Computed values

Na2 O4 Rb1 Sb1 [I-42m] by GGA-PBEsol → volume per atom 17 Å³/atom
SrCa3S4 (strontium calcium sulfide) [R-3m] by LAK → volume per atom 25 Å³/atom
Ti-W compound TiW [P4/nmm] by r²SCAN → volume per atom 16 Å³/atom
Sc2RuPt [P4/mmm], +2% biaxial strain in the (100) plane by r²SCAN → volume per atom 17 Å³/atom
dimolybdenum nitride [R-3m] by r²SCAN → volume per atom 12 Å³/atom [observed: Mo2N (I41/amd): volume = 11.76 Å³/atom (diffraction)]
CsLiSnBr6 (cesium lithium tin bromide) [P312] by r2SCAN+D3(BJ) → volume per atom 37 Å³/atom
CdI2-type hafnium(IV) sulfide, +1% equibiaxial strain in (0001) by DFT-LDA → volume per atom 21 Å³/atom
trirutile zinc tantalate by r²SCAN → volume per atom 11 Å³/atom [observed: ZnTa2O6 (Pbcn): volume = 11.32 Å³/atom (diffraction)]
Ba2 Mg2 S1 Se3 [Pmm2] by HSE → volume per atom 28 Å³/atom
fluorite-type tin(IV) oxide [Fm-3m] by DFT-LDA → volume per atom 11 Å³/atom [observed: SnO2 (P42/mnm): volume = 11.92 Å³/atom (diffraction)]
As1 P1 Te3 [Cm] by r2SCAN+D3(BJ) → volume per atom 28 Å³/atom
P4 S1 Se1 [P-1] by rVV10 → volume per atom 23 Å³/atom